Crystal, Symmetry, Case, observed, Theory, Remark, Cell volume per atom [Å³/atom]
ZrRuCo5Ge6, No. 35, -, -, PBEsol, -, 13.2
ordered NbS0.25Se1.75, No. 156, -1% biaxial strain parallel to (0001), -, PBE+D3(BJ), -, 20.0
PbAl2HfO6, I-42m, at 20 GPa, -, PBEsol, -, 9.5
RuCo2NiSi8, Pmmm, -, -, PBEsol, -, 13.1
Ge, No. 63, -, Ge (Fd-3m): volume 22.63 Å³/atom (diffraction), r2SCAN, -, 24.6
Li4MgGeO4, No. 12, -, -, MACE-MPA-0 (machine-learned potential), -, 9.9
GaAl2PAs2, No. 8, -2.25% biaxial strain parallel to (001), -, SevenNet-0+D3(BJ) (machine-learned potential), -, 21.4
HfCo2Si, No. 123, -0.5% [110] uniaxial strain, -, PBEsol, -, 12.4
Se, No. 152, -, volume 27.10 Å³/atom (diffraction), SevenNet-l3i5+D3(BJ) (machine-learned potential), -, 25.3
PbSn4Se5, I4/mmm, -, -, PET-OMat-S (machine-learned potential), -, 28.3
WMoAl10, P312, +1% uniaxial strain along [1-100], -, PET-MAD-S 1.6 (machine-learned potential), -, 15.1
rock-salt LiCl, Fm-3m, -, volume 17.00 Å³/atom (diffraction), PBE+D4, -, 16.6
HfMoN2, No. 187, -4.5% biaxial strain parallel to (0001), -, r2SCAN, -, 11.7
Mg5Co9P7, P-6, -, -, PBE, doubtful: the cell isn't fully relaxed, 12.7
CuZnO2, No. 156, -, -, PBEsol, -, 11.5
InTe, No. 194, +1.6% [11-20] uniaxial strain, unstrained InTe (Fm-3m): volume 29.22 Å³/atom (diffraction), LDA, -, 34.0
Ti3C2Si, P63/mmc, -, volume 11.89 Å³/atom (diffraction), PBEsol, -, 11.8
insoluble anhydrite (CaSO4), -, -0.8% biaxial strain parallel to (001), unstrained CaSO4 (Cmcm): volume 12.63 Å³/atom (diffraction), PET-OMat-S (machine-learned potential), -, 13.0
V3NiAl2B, Fd-3m, -, -, PBE, -, 12.4
KCuCl2, No. 123, -, -, SevenNet-l3i5 (machine-learned potential), -, 24.2
Sr2FeI6, No. 225, P = 4 GPa, -, PET-OMat-S (machine-learned potential), -, 31.5
tetragonal BaTiO3, No. 99, +0.5% [001] uniaxial strain, unstrained BaTiO3 (P4mm): volume 12.86 Å³/atom (diffraction), PBEsol, -, 12.8
hexagonal close-packed Ti, -, -, volume 17.64 Å³/atom (diffraction), PET-OMAD-S (machine-learned potential), -, 16.7
In2GaAl2N5, No. 8, -, -, PET-MAD-S 1.6 (machine-learned potential), -, 12.5